Simulation summary

When cubic YAl₃N₄ [#215] (at 4 GPa) is calculated with DFT-r2SCAN, the calculated smallest direct gap is 3.900 eV.
When KHF2 [I4/mcm] (-2.4% biaxial strain in the (110) plane) is calculated with HSE06@PBE, the calculated smallest direct gap is 9.909 eV.
We ran DFT-PBE on rhombohedral ScInGa₂O₆ [#146] and found that its calculated smallest direct gap is 3.050 eV.
When NaBiSSe [I41md] is calculated with HSE06@PBE, the calculated smallest direct gap is 1.188 eV.
When Rb2Ni3S4 [Fmmm] (-2.25% uniaxial strain along [010]) is calculated with DFT-HSE06, the calculated smallest direct gap is 2.610 eV.
Experimentally, Cd0.5Zn0.5S0.5Se0.5 (wurtzite, P63mc) has a band gap of 2.45 eV (film, 300 K, optical transmission). We ran HSEsol on trigonal CdZnSSe [#156] and found that its calculated smallest direct gap is 1.606 eV.
We ran AM05 on YScTa2O8 [P2] and found that its calculated smallest direct gap is 4.183 eV.
When phenacite-type germanium nitride (+2% biaxial strain in the (0001) plane) is calculated with BLYP, the calculated smallest direct gap is 1.177 eV.
We ran MS2 on orthorhombic In₂GaAs₃ [#44] (remark: doubtful: the gap is so narrow that the bands may be crossed or inverted) and found that its calculated smallest direct gap is 0.136 eV.
We ran DFT-PBEsol on tetragonal KScAg₄O₄ [#119] (at 20 GPa) and found that its calculated smallest direct gap is 1.052 eV.
We ran HSE06@PBE on monoclinic gallium niobate [#12] and found that its calculated smallest direct gap is 5.853 eV.
When monoclinic hexabromodisilane [#12] (+1.12% shear strain between [100] and [010]) is calculated with DFT-HSE06, the calculated smallest direct gap is 5.125 eV.
We ran HSE06@PBE on W2MoO9 [Cmmm] (+2.25% biaxial strain in the (001) plane, other dimensions held) and found that its calculated smallest direct gap is 2.376 eV.
When WMo3S3Te5 [Pm] (+1.6% biaxial strain in the (001) plane, other dimensions held) is calculated with rev-vdW-DF2, the calculated smallest direct gap is 0.812 eV.
We ran B3LYP on triclinic Sn₄SiGe₃N₈ [#1] and found that its calculated smallest direct gap is 2.898 eV.
We ran WC on AlIn3N4 [Pm-3m] and found that its calculated smallest direct gap is 1.548 eV.
We ran optB88-vdW on hexagonal WMo₃S₈ [#187] (-1% biaxial strain in the (0001) plane) and found that its calculated smallest direct gap is 1.699 eV.
We ran HSE06@PBE on Li2TaNbO6 [R3] (-0.75% biaxial strain in the (0001) plane) and found that its calculated smallest direct gap is 6.031 eV.
We ran DFT-PBEsol on tetragonal Rb₂MgZnF₆ [#123] (+0.75% biaxial strain in the (001) plane) and found that its calculated smallest direct gap is 5.812 eV.
In experiments on CdF2 (Fm-3m), the smallest direct gap is 8.4 eV. We ran DFT-HSE06 on fluorite cadmium fluoride and found that its calculated smallest direct gap is 5.340 eV.
We ran HSE06@PBE on orthorhombic Ge₂Si [#74] (+2.25% shear strain between [001] and [100]) and found that its calculated smallest direct gap is 0.902 eV.
We ran DFT-PBEsol on a 2D slab of tin monoxide (-0.8% biaxial strain in its plane) and found that its calculated smallest direct gap is 2.728 eV.
When hexagonal sodium selenide [#194] is calculated with DFT-HSE06, the calculated smallest direct gap is 1.965 eV.
As measured, Sn3N4 (Fd-3m) has a band gap of 1.6 eV (powder, soft X-ray absorption and emission spectroscopy). We ran DFT-PBEsol on trigonal tin nitride [#159] (remark: doubtful: the gap is so narrow that the bands may be crossed or inverted) and found that its calculated smallest direct gap is 0.119 eV.
We ran HSE06@PBE on Li4SiGeO6 [Cm] (+2.4% uniaxial strain along [001]) and found that its calculated smallest direct gap is 6.306 eV.
We ran DFT-r2SCAN on orthorhombic TiWO₅ [#31] and found that its calculated smallest direct gap is 1.832 eV.
We ran AM05 on Ca3AsCl3 [Pm-3m] and found that its calculated smallest direct gap is 1.826 eV.
When orthorhombic W₃MoSe₄Te₄ [#25] is calculated with GLLB-SC, the calculated smallest direct gap is 1.227 eV.
As measured, unstrained ZnSe (zincblende, F-43m) has a band gap of 2.7 eV (298 K). When hexagonal zinc selenide [#186] (on the lattice of ZnS) is calculated with DFT-PBE, the calculated smallest direct gap is 1.804 eV.
We ran HSEsol on monoclinic hafnium tetrafluoride [#13] and found that its calculated smallest direct gap is 8.479 eV.
We ran HSE06@PBE on InAl7N8 [P4/mmm] (+1% biaxial strain in the (001) plane) and found that its calculated smallest direct gap is 4.724 eV.
In the lab, HfO2 (monoclinic, P21/c) shows a smallest direct gap of 5.61 eV (powder, 300 K, diffuse reflectance). When anatase hafnium oxide [#141] is calculated with PBE0, the calculated smallest direct gap is 7.204 eV.